Computed values

Cu2HgSiSTe3 (Cm, no. 8) / SevenNet-0 (machine-learned potential) / volume: 26.5 Å³/atom
hexagonal tungsten carbide / HSE12s / volume: 10.2 Å³/atom; vs lab value: volume 10.38 Å³/atom (diffraction)
V3CrC4 (P4/mmm, no. 123) / r2SCAN meta-GGA / volume: 8.8 Å³/atom
ZrTl2 (I41/amd, no. 141) / DFT (PBEsol) / volume: 22.9 Å³/atom
PbZn4Te5 (R-3m, no. 166), 1 GPa / DFT (PBEsol) / volume: 24.1 Å³/atom
alpha-iron / EAM (force field) / volume: 11.8 Å³/atom; vs lab value: volume 11.77 Å³/atom (300 K, diffraction)
IrCo3Ni (Imm2, no. 44), +2% isotropic strain within the (010) plane / r2SCAN meta-GGA / volume: 11.7 Å³/atom
Pb2Zn2SeTe3 (P-4m2, no. 115), 3 GPa / MACE-MPA-0 (machine-learned potential) / volume: 33.1 Å³/atom
VCoGe (Pnma, no. 62), +2% isotropic strain within the (100) plane / r2SCAN meta-GGA / volume: 12.8 Å³/atom
C10H14MgN4O8 (P-1), at 2 GPa / rVV10 / volume: 8.5 Å³/atom; vs lab value: C10H14MgN4O8 (P-1) at ambient pressure: volume 9.69 Å³/atom (293 K, diffraction)
Ta2Pd (I4/mcm) / EAM (force field) / volume: 18.0 Å³/atom
Tb2Gd2Fe3C6 (R-3m, no. 166) / PBE+U / volume: 14.7 Å³/atom